AgCuHgGeSe₄ (I4̄), Vac_{Se}× defect, 32-atom supercell, referenced to the pure elements by r2SCAN meta-GGA => formation enthalpy 1.67 eV
Mg₂La₃In₄(001) slab (C2/m), 17.2 Å thick film by DFT-LDA => computed band-gap energy 0.00 eV
Ag₂Pd₄Al (P1) by DFT (PBEsol) => heat of formation -0.32 eV atom⁻¹
TaRh₂Ga (P4/mmm) by PET-OMat-S (machine-learned potential) (remark: without LO-TO splitting) => top zone-centre optical mode 212 cm⁻¹
Cd₃Zn₂S₂Se₃(112̄0) slab (R3m), 8.2 Å thick film by PBEsol+D3(BJ) => E_vac − E_VBM 5.90 eV
CrPt5 (Cmmm) by DFT (PBEsol) (remark: without LO-TO splitting) => top zone-centre optical mode 219 cm⁻¹
cinnabar-type CdTe, Ni_{Cd} defect, 8.33% Ni-doped by r2SCAN meta-GGA (remark: doubtful) => total spin magnetic moment of the cell 2 μ_B, maximum atom-resolved spin moment 1.339 μ_B
In6Te2Se3S (P3m1), Sn substituting for In (site 6 of 6), 1 in 18 by N12 (remark: doubtful) => total spin magnetic moment of the cell 0.173 μ_B, maximum atom-resolved spin moment 0.022 μ_B
BeAs₂(001) slab (P2₁/c), 11.0 Å thick film by DFT (PBEsol) => electron affinity 4.83 eV
Sr2Zn6Ga3, (10-10) film, about 13 Å thick (on the ordered crystal's own axes), with Tl for the outermost Ga by HSE06 hybrid DFT => computed band-gap energy 0.00 eV
Er₄Co₄B₃C (Fmmm) by HSE06 hybrid DFT => computed band-gap energy 0.00 eV
Cs2KRhF6 (Fm-3m) by HSE06 hybrid DFT => volume per atom 19.1 Å³ per atom
BaPdTe (I4₁md) by PET-OMat-S (machine-learned potential) => lowest optical phonon frequency at Γ (imaginary shown as negative) 46.92 cm⁻¹
ZrGeSiN4 (I212121), neutral N vacancy (4-fold site), 28-atom cell by r2SCAN meta-GGA => max. displacement of host atoms 0.371 Å
delafossite AgAlO₂ (R3̄m), S_{O} defect, 1 out of 26 by AM05 => computed largest energy gap near the Fermi level 1.396 eV, computed gap between the highest occupied and lowest unoccupied levels 1.396 eV [experimental value: undoped AgAlO2 (3-layer polytype, R-3m): band gap 3.2 eV (powder, diffuse reflectance)]
AlBN2 (Pc), (010) surface, 5.6 Å film by TM => electron affinity 2.44 eV
La₂VRh₃As₄ (C222), Si_{As} defect (site 2 of 3), 1 out of 12 by DFT (PBEsol) (remark: doubtful: it relaxed to a cell whose proportions differ from the given one's by over 8%) => average DOS within approximately ±0.4 eV of the Fermi level 0.569 states/eV per atom, spin polarization near E_F 15.77 %, total spin magnetic moment of the cell 4.796 μ_B, maximum atom-resolved spin moment 1.514 μ_B
InGa3Al2As6 (C2), (100) surface, 12.1 Å film by HSE06 hybrid DFT => electron affinity 3.94 eV
SrV₂O₅ (Pmmn), Fe_{V} defect, 1 out of 8 by HSE06 hybrid DFT => computed largest energy gap near the Fermi level 1.429 eV, computed gap between the highest occupied and lowest unoccupied levels 0.168 eV, total spin magnetic moment of the cell 3 μ_B, maximum atom-resolved spin moment 4.036 μ_B
HfGe2BiO8, (100) film, about 10 Å thick, with Se for the outermost O by vdW-DF2 => workfunction 6.01 eV
CaNiSb₂(100) slab (P4/nmm), 6.5 Å thick film by DFT-LDA => workfunction 3.96 eV
SnGe₈Si₃ (P3m1), P_{Ge} defect (site 1 of 8), 1 out of 32 by DFT (PBEsol) => substitution energy 0.31 eV
YMnSiN, (100) film, about 7 Å thick (on the ordered crystal's own axes), with Co for the outermost Mn by HSE06 hybrid DFT => magnetic moment 0.49 μ_B/atom
AgZrPO₅ (C2/c), As_{P} defect, 1 out of 4 by DFT (PBEsol) => substitution energy 3.85 eV